Simulation summary

When WNbC2 (tungsten niobium carbide) [Amm2] (on the lattice of WMoC2) is calculated with DFT-r2SCAN, the DOS near E_F (about ±0.2 eV) is 0.554 states/eV per atom.

When the Fe-Pt-Ni compound FePtNi [I4mm] is calculated with DFT-r2SCAN, the E_form is -0.19 eV atom⁻¹.

When the Sr-Cu-Sn compound SrCuSn [P63/mmc] (on the lattice of SrCuGe) is calculated with DFT-HSE06 (remark: without LO-TO splitting), the ω_max(Γ) is 268 1/cm.

Experiment gives Lu2O3 (I213) a volume of 14.02 Å³/atom (diffraction). When A-type Lu2O3 [P-3m1] is calculated with SevenNet-l3i5 (machine-learned potential), the volume is 12.7 A^3/atom.

We ran DFT (LDA) on CrIr3 [Pm-3m] (-1.5% biaxial strain in the (110) plane) and found that its net spin moment is 0.26 Bohr magnetons per atom.

We ran SevenNet-0 (machine-learned potential) on SrAu2Cd [R-3m] and found that its K_0 is 53 GPa.

We ran DFT-PBEsol on Ta3Ti5 [P4/mmm] (remark: doubtful: it relaxed to a cell whose proportions differ from the given one's by over 8%) and found that its E_form is 0.10 eV atom⁻¹.

When Sn2Ge5Si [P3m1] (+3% uniaxial strain along [0001]) is calculated with DFT-PBEsol, the lowest optical phonon frequency at Γ (imaginary shown as negative) is 41.19 1/cm.

We ran DFT-r2SCAN on Cu2GeS2Se [Imm2] (remark: without LO-TO splitting) and found that its ω_max(Γ) is 386 1/cm.

We ran DFT-HSE06 on the Zr-In-Ga compound ZrIn2Ga [I4/mmm] and found that its DOS near E_F (about ±0.2 eV) is 0.258 states/eV per atom and its ⟨v_F⟩ is 8.435 10⁵ m/s.

We ran DFT-r2SCAN on BaCuZnIn [R3m] (on the lattice of BaPtZnIn) and found that its resistivity ρ at 300 K is 41.8 micro-ohm cm.

When Sc2ZrN2 (scandium zirconium nitride) [R-3m] is calculated with PET-MAD-S 1.6 (machine-learned potential), the volume is 14.4 A^3/atom.